Within DFT-r2SCAN, Sr2Fe2O5 (Fmmm) is found to have an elongation of the equilibrium shape of 1.2, a flatness of the equilibrium shape of 1.07, a share of the equilibrium shape on its main form of face of 42 %, a mean surface energy of the equilibrium shape of 0.98 J/m², a formation energy of a 5 nm particle of -2.253 eV per atom and a sphericity of the equilibrium shape of 0.94. rock-salt CaSe (Fm-3m) was studied in DFT-HSE06, where its calculated least direct gap equals 4.01 eV and its calculated band gap with spin-orbit coupling equals 2.82 eV. Measurements on CaSe (Fm-3m) find a smallest direct gap of 4.9 eV (at an unstated temperature) and a band gap of 3.85 eV (NaCl type, single crystal, 2 K, indirect, X conduction band to Γ valence band). Cu2Se3 (C2/c) was studied in DFT-HSE06, where its calculated band gap equals 0.00 eV. Ca3Al2P4 (C2/c) was studied in evGW0, where its calculated band gap equals 2.47 eV.